Computed values

| formula | space group | system | functional | remark | result | expt. |
|---|---|---|---|---|---|---|
| AlGaP4Sc2 | P3m1 | - | MACE-MPA-0 (machine-learned potential) | - | shear modulus (Hill average) 20.95 GPa; Young's modulus (Hill average) 56.89 GPa; elastic constant C11 101.0 GPa; elastic constant C12 44.21 GPa; elastic constant C13 51.25 GPa; elastic constant C33 105.1 GPa | - |
| D022 Al3Hf | - | - | MACE-MPA-0 (machine-learned potential) | - | shear modulus (Hill average) 91.32 GPa; Young's modulus (Hill average) 217.9 GPa; elastic constant C11 210.9 GPa; elastic constant C12 114.5 GPa; elastic constant C13 47.69 GPa; elastic constant C33 227.4 GPa | - |
| As4BTaZn2 | I-4 | - | PET-MAD-S 1.6 (machine-learned potential) | - | shear modulus (Hill average) 29.49 GPa; Young's modulus (Hill average) 78.57 GPa; elastic constant C11 99.64 GPa; elastic constant C12 61.61 GPa; elastic constant C13 65.55 GPa; elastic constant C33 123.0 GPa | - |
| AsSbSe3 | Pnma | - | PET-OMat-S+D3(BJ) (machine-learned potential) | - | shear modulus (Hill average) 11.65 GPa; Young's modulus (Hill average) 30.73 GPa; Poisson's ratio (Hill average) 0.319 | - |
| Ag5CuSn2 | Pm | - | PET-OMat-S (machine-learned potential) | - | shear modulus (Hill average) 15.29 GPa; Young's modulus (Hill average) 42.94 GPa | - |
| B6Ca | Pm-3m | in the LaB6 lattice | r2SCAN | - | shear modulus (Hill average) 90.46 GPa; Young's modulus (Hill average) 225.6 GPa; elastic constant C11 438.4 GPa; elastic constant C12 3.61 GPa; elastic constant C44 45.55 GPa; Poisson's ratio (Hill average) 0.247 | unstrained B6Ca (B6Ca type, Pm-3m): Young's modulus 452 GPa |
| Cu2FN | P-4m2 | - | PET-MAD-S 1.6 (machine-learned potential) | - | shear modulus (Hill average) 10.52 GPa; Young's modulus (Hill average) 30.61 GPa; Poisson's ratio (Hill average) 0.455; longitudinal speed of sound in a polycrystal 4.675 km/s; transverse speed of sound in a polycrystal 1.348 km/s; elastic Debye temperature 202.9 K | - |
| CaCoFeSb2 | I-4m2 | - | PET-OMat-S (machine-learned potential) | not the ground state | shear modulus (Hill average) 28.19 GPa; Young's modulus (Hill average) 74.77 GPa; elastic constant C11 112.9 GPa; elastic constant C12 35.03 GPa; elastic constant C13 61.89 GPa; elastic constant C33 106.2 GPa | - |
| CuAu-type In0.5Ga0.5As | - | - | r2SCAN | - | shear modulus (Hill average) 36.16 GPa; Young's modulus (Hill average) 91.28 GPa; elastic constant C11 118.5 GPa; elastic constant C12 24.51 GPa; elastic constant C13 47.67 GPa | - |
| MgZnO2 | P3m1 | - | SevenNet-l3i5 (machine-learned potential) | - | shear modulus (Hill average) 42.77 GPa; Young's modulus (Hill average) 114.7 GPa; elastic constant C11 185.6 GPa; elastic constant C12 101.1 GPa; elastic constant C13 86.76 GPa; elastic constant C33 164.6 GPa | - |
| AgCu2In | P-3m1 | - | PET-OMat-S (machine-learned potential) | - | shear modulus (Hill average) 19.09 GPa; Young's modulus (Hill average) 53.20 GPa; elastic constant C11 97.48 GPa; elastic constant C12 69.58 GPa; elastic constant C13 73.26 GPa; elastic constant C33 131.7 GPa | - |
| InB2AlN4 | P3m1 | - | PET-OMAD-S (machine-learned potential) | - | shear modulus (Hill average) 93.67 GPa; Young's modulus (Hill average) 245.9 GPa; elastic constant C11 297.0 GPa; elastic constant C12 183.3 GPa; elastic constant C13 111.3 GPa; elastic constant C33 610.7 GPa | - |
| PbHgSSe | P4/mmm | - | PET-OMat-S (machine-learned potential) | - | shear modulus (Hill average) 19.97 GPa; Young's modulus (Hill average) 52.68 GPa; elastic constant C11 69.53 GPa; elastic constant C12 41.62 GPa; elastic constant C13 28.11 GPa; elastic constant C33 104.0 GPa | - |
| MgO4Sr3 | P4/mmm | - | PBEsol | - | shear modulus (Hill average) 61.14 GPa; Young's modulus (Hill average) 151.2 GPa; elastic constant C11 175.8 GPa; elastic constant C12 61.96 GPa; elastic constant C13 50.33 GPa | - |
| monoclinic HfO2 | P2_1/c | - | MACE-MPA-0 (machine-learned potential) | - | shear modulus (Hill average) 92.18 GPa; Young's modulus (Hill average) 240.6 GPa; Poisson's ratio (Hill average) 0.305; longitudinal speed of sound in a polycrystal 5.757 km/s; transverse speed of sound in a polycrystal 3.050 km/s; elastic Debye temperature 446.3 K | shear modulus 109.2 GPa (powder, sonic resonance at room temperature), Young's modulus 283.6 GPa (powder, sonic resonance at room temperature), Debye temperature 484 K (polycrystal, from elastic constants, from sonic-resonance elastic moduli); HfO2 (phase not stated): Poisson's ratio 0.2 |
| GaP2Tl | R3m | - | MACE-MPA-0 (machine-learned potential) | - | shear modulus (Hill average) 24.21 GPa; Young's modulus (Hill average) 64.69 GPa; elastic constant C11 96.68 GPa; elastic constant C12 44.97 GPa; elastic constant C13 45.54 GPa; elastic constant C33 131.3 GPa | - |
| InP | P-6m2 | - | GFN1-xTB (tight binding) | - | shear modulus (Hill average) 37.42 GPa; Young's modulus (Hill average) 98.26 GPa; energy relative to the wurtzite structure 154.1 meV/atom | InP (F-43m): shear modulus 34.3 GPa (isotropic average of measured elastic constants), Young's modulus 86 GPa |
| N7Sc4Y3 | C2/m | - | PET-OMat-S+D3(BJ) (machine-learned potential) | - | shear modulus (Hill average) 137.5 GPa; Young's modulus (Hill average) 328.5 GPa | - |
| CoHf2Mn | I4mm | - | SevenNet-l3i5 (machine-learned potential) | - | shear modulus (Hill average) 25.00 GPa; Young's modulus (Hill average) 71.46 GPa; highest zone-centre vibration of the computed cell 225.6 cm⁻¹; energy relative to the P4/mmm order with 33% unlike pairs 17.41 meV/atom; Poisson's ratio (Hill average) 0.429; longitudinal speed of sound in a polycrystal 4.026 km/s | - |
| MnSnO4 | Cmmm | - | PBE | - | shear modulus (Hill average) 86.94 GPa; Young's modulus (Hill average) 226.8 GPa; largest spin moment on one atom 2.767 μB; Poisson's ratio (Hill average) 0.304; longitudinal speed of sound in a polycrystal 7.213 km/s; transverse speed of sound in a polycrystal 3.825 km/s | - |
| Cd2Hg2S3Te | P3m1 | - | Stillinger-Weber (force field) | - | shear modulus (Hill average) 25.38 GPa; Young's modulus (Hill average) 66.54 GPa; elastic constant C11 93.08 GPa; elastic constant C12 43.02 GPa; elastic constant C13 39.11 GPa; elastic constant C33 99.53 GPa | - |
| ordered In0.5Ga0.5Sb | Cm | - | MACE-MPA-0 (machine-learned potential) | - | shear modulus (Hill average) 21.86 GPa; Young's modulus (Hill average) 56.34 GPa; Poisson's ratio (Hill average) 0.288; Vickers hardness (empirical estimate) 3.302 GPa; longitudinal speed of sound in a polycrystal 3.684 km/s; transverse speed of sound in a polycrystal 2.009 km/s | - |
| W2S3Te | Pmc21 | - | PET-OMat-S+D3(BJ) (machine-learned potential) | - | shear modulus (Hill average) 38.70 GPa; Young's modulus (Hill average) 94.73 GPa; Poisson's ratio (Hill average) 0.224 | - |
| AsGaP2Sb2 | Cm | - | PET-OMat-S (machine-learned potential) | - | shear modulus (Hill average) 10.82 GPa; Young's modulus (Hill average) 27.26 GPa; Poisson's ratio (Hill average) 0.260; longitudinal speed of sound in a polycrystal 2.793 km/s; transverse speed of sound in a polycrystal 1.591 km/s; elastic Debye temperature 171.1 K | - |